First-principles data

CsRbAuP (Ama2) was studied in DFT-r2SCAN (remark: doubtful), where its mean electronic relative permittivity equals 6.058 and its long-wavelength refractive index (mean over directions) equals 2.461.

Fr2RbBiH6 (Fm-3m, no. 225) was studied in DFT-PBEsol, where its mean electronic relative permittivity equals 4.525, its long-wavelength refractive index (mean over directions) equals 2.127 and its birefringence (extraordinary less ordinary index) equals 0.000.

Ba2AgCuTe2F2 (P-4m2) (at 2 GPa) was studied in DFT-PBEsol (remark: doubtful), where its mean electronic relative permittivity equals 6.923 and its long-wavelength refractive index (mean over directions) equals 2.631.

orthorhombic MgGeN2 was studied in DFT-r2SCAN, where its mean electronic relative permittivity equals 4.641 and its long-wavelength refractive index (mean over directions) equals 2.154.

wurtzite ZnTe (P63mc, no. 186) (-2.4% biaxial strain parallel to (10-10)) was studied in AM05+U, where its mean electronic relative permittivity equals 8.200 and its long-wavelength refractive index (mean over directions) equals 2.864. Experiment gives ZnTe (F-43m) a refractive index of 3.1 (300 K, near the band gap, on its long-wavelength side). Experiment gives unstrained ZnTe (F-43m) an electronic permittivity of 7.28.

Within DFT-r2SCAN, SrCa2PbTeSe3 (Pm, no. 6) is found to have a mean electronic relative permittivity of 6.460 and a long-wavelength refractive index (mean over directions) of 2.542.

Within DFT-r2SCAN, BaAl2O4 (P6322, no. 182) is found to have a mean electronic relative permittivity of 2.856, a long-wavelength refractive index (mean over directions) of 1.690 and a birefringence (extraordinary less ordinary index) of 0.010. Experimentally, BaAl2O4 (P63) has a refractive index of 1.683 (at 589 nm).

Ba4SbTe2Br (I4/mmm) was studied in r²SCAN+D3(BJ) (remark: doubtful), where its mean electronic relative permittivity equals 5.987 and its long-wavelength refractive index (mean over directions) equals 2.447.

Fr2Li2Hg2Te3Se (C2, no. 5) was studied in DFT-r2SCAN (remark: doubtful), where its mean electronic relative permittivity equals 6.476 and its long-wavelength refractive index (mean over directions) equals 2.545.

Within DFT-PBEsol, MgAs2 (I4122, no. 98) (remark: doubtful) is found to have a mean electronic relative permittivity of 11.92, a mean lattice thermal conductivity at 300 K of 4.164 W/(m K), a lattice thermal conductivity across the c axis at 300 K of 3.465 W/(m K), a lattice thermal conductivity along the c axis at 300 K of 5.564 W/(m K), a mean lattice thermal conductivity at 300 K with a single isotope of each element of 4.188 W/(m K) and a long-wavelength refractive index (mean over directions) of 3.452.

Within DFT (LDA), TaCoGe (F-43m) is found to have a mean electronic relative permittivity of 19.80, a long-wavelength refractive index (mean over directions) of 4.450 and a birefringence (extraordinary less ordinary index) of 0.000.

orthorhombic perovskite BaTiO3 was studied in AM05+U, where its mean electronic relative permittivity equals 5.463 and its long-wavelength refractive index (mean over directions) equals 2.337. As measured, it has a refractive index of 2.395 (orthorhombic, at 589 nm, least principal value). As measured, BaTiO3 (P4mm) has an electronic permittivity of 5.8 (square of refractive index).